Simulation summary

crystal  symmetry  system  measured  theory  result
Ti3WGe3Si5  P2  -  -  DFT-r2SCAN  formation enthalpy -0.35 eV atom⁻¹
α-lead difluoride  -  -  volume = 15.91 Å³/atom (diffraction)  DFT-PBEsol  volume 15.8 Å³ per atom
ordered Sn0.5Si0.5O2  F-43m  -  -  B3LYP  theoretical E_g (direct) 4.850 eV
lanthanum scandium oxide  R-3c  under 2 GPa pressure  LaScO3 (Pnma) at ambient pressure: volume = 13.31 Å³/atom (diffraction)  DFT (LDA)  volume 12.6 Å³ per atom
zirconium mononitride  P6_3/mmc  -1.5% (11-20) biaxial strain  unstrained ZrN (Fm-3m): volume = 11.99 Å³/atom (diffraction)  DFT-PBEsol  volume 11.6 Å³ per atom
Cu2GaAlO4  P-3m1  -  -  DFT-r2SCAN  shear modulus (VRH average) 76.28 GPa; polycrystalline Young's modulus (Hill) 200.7 GPa; C11 286.0 GPa; C12 88.26 GPa; C13 100.4 GPa
ordered Sc0.75Ga0.25N  Pm-3m  -  -  PET-OMAD-S (machine-learned potential)  volume 10.8 Å³ per atom
β-trisilicon tetranitride  P6_3/m  initialized in the P63 phase  -  WC  relative total energy (P63/m phase taken as zero) 0.00 meV/atom
GaAl4BN6  Cm  -  -  HSE06@PBE  theoretical E_g (direct) 4.762 eV
KLiHI  P4mm  +1.5% (100) biaxial strain  -  GW (G0W0@PBE)  theoretical E_gap 5.59 eV
rock-salt hafnium monocarbide  -  +1.5% (110) biaxial strain  -  MACE-MPA-0 (machine-learned potential)  strain energy 10.62 meV/atom; average in-plane stress (tensile positive) 8.716 GPa
CaLaNi2S6  Fm-3m  -  -  DFT (LDA)  DOS near E_F (about ±0.2 eV) 0.650 states/eV per atom